When AuZn3 (Pmm2) is calculated with DFT-r2SCAN, the ΔH_f is -0.13 eV/atom. In experiments on AuZn3 (Pm-3n), the formation enthalpy is -93.8 kJ/mol (298 K).
We ran r2SCAN+rVV10 on Sn3Te4 (R-3m) and found that its ΔH_f is -0.22 eV/atom.
We ran DFT-PBEsol on Cr2PtPdNi2 (P4/mmm) (remark: not the ground state; doubtful) and found that its ΔH_f is 0.04 eV/atom.
When TaZr2TiN2 (Amm2) is calculated with SCAN, the ΔH_f is -1.30 eV/atom.
When GeBi4S7 (Cm) is calculated with rev-vdW-DF2, the ΔH_f is -0.44 eV/atom.
We ran DFT-PBEsol on Y2Sn3Si2 (C2/m) and found that its ΔH_f is -0.49 eV/atom.
When VZrS4 (I-4) is calculated with DFT-HSE06 (remark: doubtful: it includes the strain energy of another functional's geometry), the ΔH_f is -1.06 eV/atom.
We ran DFT (LDA) on NbSi (P63/mmc) (remark: doubtful: it includes the strain energy of another functional's geometry) and found that its ΔH_f is -0.39 eV/atom.
When RbICl2 (P63/mmc) is calculated with MACE-MPA-0 (machine-learned potential), the ΔH_f is -1.26 eV/atom. Measurements on RbICl2 (Pnma) find a formation enthalpy of -491.3 kJ/mol (powder, reaction calorimetry with aqueous silver nitrate).
We ran DFT-PBEsol on Mg2GeSiP4 (I-4) and found that its ΔH_f is -0.36 eV/atom.
When Nb5TiC3N3 (P3m1) is calculated with DFT-r2SCAN, the ΔH_f is -0.86 eV/atom.
When Ba2PbBr3I3 (P-62c) is calculated with DFT-r2SCAN, the ΔH_f is -1.99 eV/atom.
We ran DFT-PBEsol on CaAuZn2Ge (I4mm) and found that its ΔH_f is -0.47 eV/atom.
We ran DFT-PBEsol on LuGaAl2O6 (P4/mmm) and found that its ΔH_f is -2.38 eV/atom.
We ran DFT-PBEsol on SrMn2Te3 (P-3m1) (remark: not the ground state) and found that its ΔH_f is -0.46 eV/atom.
We ran PET-OMat-S+D3(BJ) (machine-learned potential) on Mg4Hg4S7Se (P3m1) and found that its ΔH_f is -0.80 eV/atom.
When Ti3Ru3C4 (P3m1) is calculated with DFT-HSE06, the ΔH_f is -0.10 eV/atom.
We ran r2SCAN+D3(BJ) on SnV2S6 (C2/m) (spins ferromagnetic) and found that its ΔH_f is -0.86 eV/atom.
We ran DFT-r2SCAN on In3AlP2As2 (P3m1) and found that its ΔH_f is -0.42 eV/atom.
We ran DFT-PBEsol on SrCaWO5 (P1) and found that its ΔH_f is -2.75 eV/atom.
When VCo2Sn (Fm-3m) is calculated with RPA@PBEsol (remark: doubtful: it includes the strain energy of another functional's geometry), the ΔH_f is -0.12 eV/atom.
We ran DFT-PBEsol on PbTeO3 (P21/c) and found that its ΔH_f is -1.19 eV/atom.
We ran DFT-PBEsol on Mn2FePd9 (P-3m1) and found that its ΔH_f is -0.16 eV/atom.
When Sr2Lu2O5 (P4/mmm) is calculated with DFT-PBEsol, the ΔH_f is -3.10 eV/atom.